DFT results

r²SCAN+D3(BJ) run on C9H9ClO3 (P21), 1.5 GPa finished: cell length a = 5.949 Å, unit-cell parameter b = 6.632 Å, volumetric mass density = 1.681 g/cm^3, mean NN distance = 1.159 Å, shortest bond length from H to its first coordination sphere = 1.014 Å, maximum first-shell H–neighbour separation r_max = 1.090 Å [experimental value: C9H9ClO3 (P21): a = 6.377, b = 6.972, c = 10.514 Å (122 K, on the paper's own axes)]
r²SCAN run on Fe10SnPb (C2/m) finished: cell length a = 8.441 Å, unit-cell parameter b = 8.516 Å, c = 4.969 Å, volumetric mass density = 9.085 g/cm^3, mean NN distance = 2.522 Å, β angle of the conventional unit cell = 115.2 deg
rev-vdW-DF2 run on Sn3Se4Te2 (Cm), 4.5 GPa finished: cell length a = 12.94 Å, unit-cell parameter b = 3.933 Å, c = 8.956 Å, volumetric mass density = 6.816 g/cm^3, mean NN distance = 2.794 Å, average nearest-neighbor distance at the 6-coordinate Sn site = 2.831 Å
HSE06+D3 run on C18Br2F10N2S2 (P21/c), 2 GPa finished: cell length a = 9.660 Å, unit-cell parameter b = 15.15 Å, c = 6.099 Å, volumetric mass density = 2.489 g/cm^3, mean NN distance = 1.386 Å, shortest bond length from F to its first coordination sphere = 1.325 Å
HSE06+D3 run on C12H8AgN5O3 (C2) finished: cell length a = 27.03 Å, unit-cell parameter b = 6.456 Å, c = 3.733 Å, volumetric mass density = 1.931 g/cm^3, mean NN distance = 1.193 Å, β angle of the conventional unit cell = 93.37 deg
r²SCAN run on zinc blende SiSn, +0.75% (111) biaxial strain finished: cell length a = 6.039 Å, volumetric mass density = 4.428 g/cm^3, mean NN distance = 2.606 Å, shortest bond length from Si to its first coordination sphere = 2.606 Å, maximum first-shell Si–neighbour separation r_max = 2.618 Å, strain perpendicular to the (111) plane = -0.317 %
r²SCAN run on Ba2IrNiZn6 (R-3m), -2% uniaxial strain along [1-100] finished: cell length a = 6.583 Å, c = 16.93 Å, volumetric mass density = 7.107 g/cm^3, mean NN distance = 2.563 Å, shortest bond length from Ni to its first coordination sphere = 2.354 Å, maximum first-shell Ni–neighbour separation r_max = 2.359 Å
GGA-PBEsol run on MnB (Cmcm), +2% biaxial strain in the (001) plane finished: cell length a = 2.971 Å, unit-cell parameter b = 7.682 Å, c = 2.896 Å, volumetric mass density = 6.608 g/cm^3, mean NN distance = 1.973 Å, shortest bond length from B to its first coordination sphere = 1.796 Å [experimental value: MnB (Cmcm): a = 3.01, b = 7.639, c = 2.942 Å (single crystal, single-crystal X-ray diffraction, on the paper's own axes); unstrained MnB (Pnma): density = 6.2 g/cm³ (288 K)]
r²SCAN run on Co6SiGe3 (Cm) finished: cell length a = 11.67 Å, unit-cell parameter b = 3.824 Å, c = 6.629 Å, volumetric mass density = 8.174 g/cm^3, mean NN distance = 2.294 Å, β angle of the conventional unit cell = 124.6 deg
r²SCAN run on Ca2Ti2O5 (P4/mmm) finished: cell length a = 3.874 Å, c = 7.250 Å, volumetric mass density = 3.905 g/cm^3, mean NN distance = 2.091 Å
r²SCAN run on cotunnite (PbCl2) (Pnma) finished: cell length a = 7.672 Å, unit-cell parameter b = 4.551 Å, c = 9.179 Å, volumetric mass density = 5.763 g/cm^3, mean NN distance = 2.853 Å, shortest bond length from Pb to its first coordination sphere = 2.829 Å [experimental value: a = 7.605 Å (compiled crystal data, on the paper's own axes), density = 5.85 g/cm³ (specific gravity)]
r²SCAN run on Ba2AuAg3Sn4 (P-4m2) finished: cell length a = 4.833 Å, c = 11.43 Å, volumetric mass density = 7.896 g/cm^3, mean NN distance = 2.976 Å
r²SCAN run on Zn2CuGaSe4 (Fmm2) finished: cell length a = 7.979 Å, unit-cell parameter b = 7.979 Å, c = 11.20 Å, volumetric mass density = 5.401 g/cm^3, mean NN distance = 2.427 Å
r²SCAN run on MgZrNi2 (Fm-3m) finished: cell length a = 6.208 Å, volumetric mass density = 6.467 g/cm^3, mean NN distance = 2.688 Å
HSE06+D3 run on C5H5Cl3Zr (P21/m), 1.5 GPa finished: cell length a = 6.332 Å, unit-cell parameter b = 10.41 Å, c = 6.539 Å, volumetric mass density = 2.249 g/cm^3, mean NN distance = 1.443 Å
r²SCAN run on Ti3Te4 (R-3), +1% (0001) biaxial strain finished: cell length a = 10.88 Å, c = 11.89 Å, volumetric mass density = 5.346 g/cm^3, mean NN distance = 2.713 Å, shortest bond length from Te to its first coordination sphere = 2.709 Å, maximum first-shell Te–neighbour separation r_max = 2.885 Å
GGA-PBEsol run on Ti2WPt3 (P3m1), 3 GPa finished: cell length a = 2.784 Å, c = 13.47 Å, volumetric mass density = 15.88 g/cm^3, mean NN distance = 2.690 Å, shortest bond length from Ti to its first coordination sphere = 2.655 Å, maximum first-shell Ti–neighbour separation r_max = 2.856 Å
HSE06 run on GaTaO4 (Cmmm) finished: cell length a = 6.464 Å, unit-cell parameter b = 6.685 Å, c = 3.023 Å, volumetric mass density = 8.001 g/cm^3, mean NN distance = 1.974 Å
r²SCAN run on RuNiCu (Imm2), 10 GPa finished: cell length a = 2.502 Å, unit-cell parameter b = 3.579 Å, c = 7.703 Å, volumetric mass density = 10.75 g/cm^3, mean NN distance = 2.502 Å, shortest bond length from Ni to its first coordination sphere = 2.502 Å
r²SCAN run on CoNiAl3 (Imm2), +0.5% (100) biaxial strain finished: cell length a = 2.752 Å, unit-cell parameter b = 3.669 Å, c = 12.83 Å, volumetric mass density = 5.090 g/cm^3, mean NN distance = 2.406 Å, shortest bond length from Co to its first coordination sphere = 2.400 Å
r²SCAN run on Ni2AuIn2 (P3m1), 16 GPa finished: cell length a = 4.153 Å, c = 5.102 Å, volumetric mass density = 11.85 g/cm^3, mean NN distance = 2.504 Å, shortest bond length from In to its first coordination sphere = 2.445 Å, maximum first-shell In–neighbour separation r_max = 2.765 Å
HSE06 run on YGeTaO6 (P-31c) finished: cell length a = 5.090 Å, c = 9.721 Å, volumetric mass density = 6.676 g/cm^3, mean NN distance = 1.952 Å
GGA-PBEsol run on infinite-layer nickelate GdNiO2 finished: cell length a = 3.816 Å, c = 3.161 Å, volumetric mass density = 8.946 g/cm^3, mean NN distance = 2.050 Å, shortest bond length from Ni to its first coordination sphere = 1.908 Å, maximum first-shell Ni–neighbour separation r_max = 1.908 Å
r²SCAN run on Rb2ZnPo2 (Ibam) finished: cell length a = 7.715 Å, unit-cell parameter b = 14.96 Å, c = 7.267 Å, volumetric mass density = 5.181 g/cm^3, mean NN distance = 3.156 Å